Computed values

AsCs$_{2}$SbSr$_{2}$ (space group P4mm), neutral Sr$_\text{i}$, supercell size: 24 atoms; SCAN; calculated widest DOS gap near the Fermi level E$_{F}$ 1.079 eV; calculated E$_{gap}$ (HOMO-LUMO) 0.381 eV
CoIr$_{7}$ (space group Fm$\bar{3}$m); PBEsol; near-Fermi-level density of states (DOS, window half-width ≈ 0.4 eV) 1.138 states/eV per atom; DOS spin polarization near E$_{F}$ 8.75 %; maximum local spin moment 1.309 Bohr magnetons
Fe$_{5}$Ge (space group P$\bar{3}$m1), (11$\bar{2}$0)-oriented surface, 4.0 Å thick; SOGGA; work function 4.8 eV
cubic MgO$_{2}$, Re$_\text{Mg}$, 1/8 substitution; HSE06 (remark: doubtful: the cells may be in different spin or electronic states, so their differences needn't come from the stated change); calculated widest DOS gap near the Fermi level E$_{F}$ 1.300 eV [lab value: MgO2 (Pa-3): optical gap = 4.41 eV (nanostructure, UV-Vis absorption)]
La2Ni3Pd4 (space group Fmmm); PBEsol; near-Fermi-level density of states (DOS, window half-width ≈ 0.4 eV) 0.898 states/eV per atom
Au8Cu (space group I4/mmm), neutral O interstitial, 27-atom cell, Cu-rich; r2SCAN; energy of formation 1.1 eV
LuS$_{3}$Y (space group Cmcm), (110)-oriented surface, 3.6 Å thick; r2SCAN; ionization potential (IP) 5.7 eV
Mo$_{3}$TaW$_{5}$ (space group P$\bar{1}$), neutral V$_\text{Mo}$ (site 1 of 4), supercell size: 36 atoms; r2SCAN; average outward relaxation of the first-neighbor shell around the defect -0.015 Å; maximum host-atom displacement 0.029 Å
Cd$_{4}$MnS$_{4}$Se (space group I$\bar{4}$); HSE06; mean atomic volume 25 A^3/atom
AgAuK$_{2}$O$_{4}$ (space group Pm), Cu$_\text{Ag}$, 1/4 substitution; HSE06; calculated widest DOS gap near the Fermi level E$_{F}$ 2.371 eV; calculated E$_{gap}$ (HOMO-LUMO) 2.371 eV
Rb3LuP2O8 (space group P-3m1), neutral Rb vacancy (7-fold site), 42-atom cell; r2SCAN; total magnetization of the cell 1 Bohr magnetons; maximum local spin moment 0.100 Bohr magnetons
C$_{2}$Ge$_{2}$Si$_{3}$Sn (space group P3m1); r2SCAN; near-Fermi-level density of states (DOS, window half-width ≈ 0.4 eV) 0.095 states/eV per atom